Computed values

r2SCAN+D3(BJ) run on monoclinic SnNbS2Se2 in C2/m, +4.5% shear strain between [010] and [001] finished: density of states within about 0.2 eV of the Fermi level = 0.421 states/eV per atom, energy relative to the unstrained cell = 6.426 meV/atom, shear stress = 1.941 GPa
DFT (PBEsol) run on tetragonal ordered Cd0.75Mg0.25S0.75Se0.25 in P4/mmm finished: density of states within about 0.2 eV of the Fermi level = 0.109 states/eV per atom, shear modulus (Hill average) = 38.95 GPa, Young's modulus (Hill average) = 100.6 GPa, elastic constant C11 = 141.8 GPa, elastic constant C12 = 50.47 GPa, elastic constant C13 = 49.51 GPa
DFT (LDA) run on cubic RuAg in Pm-3m finished: density of states within about 0.2 eV of the Fermi level = 1.443 states/eV per atom, mean Fermi velocity = 3.760 10⁵ m/s
DFT (PBEsol) run on orthorhombic Co2MoTi3Si3 in Amm2, +1% biaxial strain in the (001) plane finished: density of states within about 0.2 eV of the Fermi level = 0.584 states/eV per atom, energy relative to the unstrained cell = 2.949 meV/atom, mean in-plane stress, positive in tension = 3.439 GPa
DFT (r2SCAN) run on Rh2CoAl3 in P4/mmm finished: density of states within about 0.2 eV of the Fermi level = 0.238 states/eV per atom, spin polarisation near the Fermi level = 43.45 %, largest spin moment on one atom = 0.667 μB
DFT (LDA) run on monoclinic ReVSe4 in Cm, at 6 GPa finished: density of states within about 0.2 eV of the Fermi level = 0.396 states/eV per atom
DFT (PBEsol) run on tetragonal CuCo2CrN in P4/mmm finished: density of states within about 0.2 eV of the Fermi level = 0.957 states/eV per atom, spin polarisation near the Fermi level = -8.58 %, largest spin moment on one atom = 1.687 μB, magnetocrystalline anisotropy (positive for an easy axis) = 0.007 meV/atom, magnetocrystalline anisotropy per volume (positive for an easy axis) = 0.113 MJ/m³, orbital moment of the most magnetic element = -0.012 μB
GAM run on rhombohedral V3TiC3 in R3m, +1.5% biaxial strain in the (0001) plane finished: density of states within about 0.2 eV of the Fermi level = 0.732 states/eV per atom, energy relative to the unstrained cell = 4.624 meV/atom, mean in-plane stress, positive in tension = 5.113 GPa
SCAN run on Heusler AlCu2Ti, +2.4% biaxial strain in the (111) plane finished: density of states within about 0.2 eV of the Fermi level = 0.412 states/eV per atom, mean Fermi velocity = 5.231 10⁵ m/s
rVV10 run on CuAl2-type NiTa2 finished: density of states within about 0.2 eV of the Fermi level = 1.016 states/eV per atom
HSE12 run on Ti5Nb4Al in P4/mmm, on the lattice of Ti5W4Al finished: density of states within about 0.2 eV of the Fermi level = 1.117 states/eV per atom
MS-PBEl run on AlFe2B2 MAB phase, +3.6% uniaxial strain along [100] finished: density of states within about 0.2 eV of the Fermi level = 0.224 states/eV per atom, spin polarisation near the Fermi level = 18.77 %, largest spin moment on one atom = 1.480 μB, energy relative to the unstrained cell = 13.21 meV/atom, uniaxial stress, positive in tension = 12.86 GPa; vs measured: unstrained AlFe2B2 (Cmmm): ordered moment 1.3 μB (for Fe, 8 K, neutron powder diffraction)